Simulation summary

At the a fit to the RPA's screening (on r2SCAN's bands) level, Rb2O2 (space group Immm) shows a range-separation parameter of the model dielectric function of 1.31 Å⁻¹. According to r2SCAN+U, CoPd$_{2}$Cl$_{6}$ (space group C2/m) has a density of 3.91 g/cm3 and an energy above the lowest-energy combination of other phases of 53 meV atom⁻¹. According to r2SCAN, the (001) face of PaRu$_{2}$OsB (space group P4/mmm) has a surface formation energy of 2.67 J m-2. According to GW (G0W0@r2SCAN), ZrSnS$_{3}$ (space group Pnma) (start: r²SCAN) has a calculated bandgap energy of 1.81 eV. Experimentally, it has a band gap of 1.21 eV (powder, optical measurement). At the r2SCAN level, RbK5O3 (space group P4/nmm, #129) shows an average volume per atom of 21.7 Å³/atom. According to HSEsol, vacancy-ordered double perovskite Rb2HfCl6 (space group Fm-3m) has a net spin moment of 0.00 Bohr magnetons per atom. According to r2SCAN, ThV$_{2}$Ge$_{2}$ (space group I4/mmm) has an average volume per atom of 18.8 Å³/atom. At the r2SCAN level, Th$_{5}$Sn$_{3}$ (space group P6$_{3}$/mcm) shows a ΔE$_{f}$ of -0.56 eV atom⁻¹. In the lab, it shows a formation enthalpy of -510 kJ/mol (give or take 0.021, by direct synthesis calorimetry). At the r2SCAN+U level, K2AgMnCl6 (space group I4/m) shows a calculated bandgap energy of 0.00 eV. At the PBE level, Gd$_{2}$O$_{2}$Se (space group P-3m1) shows a largest site-resolved magnetic moment of 6.79 μB, a saturation magnetisation μ_0M_s of 0.00 T and a lowest energy among non-FM spin configurations, referenced to FM of -8 meV per magnetic atom. At the r2SCAN+rVV10 level, Fe2BrF5 (space group Cmmm) shows a net spin moment of 0.00 Bohr magnetons per atom. According to r2SCAN+U, β-V$_{2}$O$_{5}$ has a density of 3.71 g/cm3. Experiment gives V2O5 (orthorhombic, Pmmn) a density of 3.35 g/cm³ (theoretical density). At the r2SCAN+U+rVV10 level, Mn$_{3}$O$_{5}$(OH) (space group Cm) shows a largest site-resolved magnetic moment of 3.25 μB, a saturation magnetisation μ_0M_s of 0.51 T and a lowest energy among non-FM spin configurations, referenced to FM of -9 meV per magnetic atom. According to r2SCAN, HfCoZnAl$_{4}$ (space group P4/mmm) has an average volume per atom of 15.5 Å³/atom. According to r2SCAN+rVV10, SnBrCl (space group R-3) has a net spin moment of 0.00 Bohr magnetons per atom. At the PBE level, Li$_{2}$MnSnS$_{4}$ (space group Pc) shows a net spin moment of 0.00 Bohr magnetons per atom.